IrMnP in P-62m, #189; HSE06 hybrid DFT; net magnetic moment μ 1.42 μB per atom
Ru9Al in P-6m2, -1.5% biaxial strain in the (11-20) plane; PET-OMat-S (machine-learned potential); average volume per atom 13.5 Å³ per atom
CdZnMg4O6 in C2, #5, +2% uniaxial strain along [010]; HSE06 hybrid DFT; unit-cell edge length a 5.279 angstrom; b lattice parameter 9.334 angstrom; lattice parameter c 5.263 angstrom; ρ 5.042 g cm⁻³; mean NN distance 2.084 angstrom; shortest center-to-vertex distance in the Cd coordination polyhedron 2.270 angstrom
Al2Ga4P3As3 in Pm, #6, +2.4% uniaxial strain along [100]; r2SCAN meta-GGA; average volume per atom 21.8 Å³ per atom
Sb3Te3O in P63/m, #176; DFT (PBEsol) (remark: doubtful); electronic density of states near the Fermi level (within about 0.4 eV) 0.353 states/eV per atom
V2CuO6 in P-1, #2; TASK; maximum spin magnetic moment on a single atom 0.652 Bohr magnetons [measured: ordered moment 0.72 μB (for Cu, assuming one of two possible magnetic structures, extrapolated to 0 K, by neutron diffraction, on a powder)]
Nb2PdSe6 in C2/m, #12; DFT-LDA; electronic density of states near the Fermi level (within about 0.2 eV) 0.205 states/eV per atom
CoMoTi4 in Cmmm, #65; MACE-MPA-0 (machine-learned potential); E_form -0.17 eV/atom